First-principles data

Crystal; Space group; Case; Functional; Calculated energy gap [eV]; measured
Li₂AgAl; F4̄3m; -; PBEsol; 0.0; -
beta-Ga₂O₃; -; -; PBEsol; 2.2; band gap = 4.98 eV
delafossite CuRhO₂; R3̄m; +1.6% biaxial strain in the (0001) plane, other dimensions held; PBEsol; 0.6; unstrained CuRhO2 (3-layer polytype, R-3m): band gap = 1.9 eV (powder, absorption edge in diffuse reflectance)
zincblende BeSe; F4̄3m; +2.4% uniaxial strain along [110], other dimensions held; GW (G₀W₀@PBE); 3.6; unstrained BeSe (adamantine, F-43m): band gap = 4.3 eV (300 K)
Na₂PtH₄; I4/mmm; -1% biaxial strain in the (001) plane; r2SCAN; 2.5; -
LiCdP; F-43m; on the lattice of LiZnP; PBEsol; 1.0; unstrained LiCdP (half-Heusler, F-43m): band gap = 1.3 eV
BeTe; F-43m; -; GW (G₀W₀@PBE); 2.8; band gap = 2.8 eV (zinc blende, 300 K, indirect, optical reflection)
CsBr₂F; P4/mmm; -; HSE06@PBE; 3.1; -
KLiTe; P4/nmm; -; WC; 2.4; -
alpha-LiIO₃; -; -; PBEsol; 3.3; band gap = 4.43 eV (experimental indirect gap at room temperature)
zincblende AlP; F4̄3m; +2.4% uniaxial strain along [001]; HSE06@PBE; 2.2; unstrained AlP (zinc blende, F-43m): band gap = 2.43 eV (298 K)
HgZn₂Se₂Te; P3m1; -; PBE; 0.0; -
NaNCO; R3m; -; PBE; 4.6; -
ScInN₂; P4/mmm; -; PBE; 0.4; -
Zn₂SeTe; P4̄m2; -; LAK; 1.9; ZnSe0.5Te0.5 (alloy, F-43m): band gap = 2.3 eV
HfZr₂CN₂; P3̄m1; on the lattice of HfNb2CN2; r2SCAN; 0.0; -